Computed values

Experimentally, SrSnO3 (Pnma) has a volume of 13.13 Å³/atom (diffraction). HSE06 predicts that SrSnO3 (Cmcm) has a volume of 13.2 Å³/atom. PBEsol predicts that monoclinic Cl3FH2Na2 (Pm) has a volume of 18.7 Å³/atom. EAM (force field) predicts that orthorhombic Ag3Pd5 (Fmmm) has a volume of 15.4 Å³/atom. r2SCAN gives ZrNb7Ni (Imm2) a volume of 17.7 Å³/atom. r²SCAN+D3(BJ) predicts that Zn2GaMg (P-1) has a volume of 16.1 Å³/atom. rVV10 gives trigonal Pd3S8V2 (P-3m1) a volume of 23.0 Å³/atom. HSE06 gives monoclinic lutetium monosilicide (P2_1/m) a volume of 20.1 Å³/atom. MACE-MPA-0 (machine-learned potential) gives SnSi6Ge5 (P1) a volume of 20.6 Å³/atom. HSE06 predicts that orthorhombic Al3As2GaSb2 (Amm2) has a volume of 26.0 Å³/atom. MACE-MPA-0 (machine-learned potential) gives rhombohedral Mg2NiO6Pd (R3) a volume of 10.3 Å³/atom. HSE06 gives orthorhombic Mg2N4SiTi (Pmn2_1) a volume of 11.4 Å³/atom. EAM (force field) gives Co3Pd (P-6m2) a volume of 12.2 Å³/atom.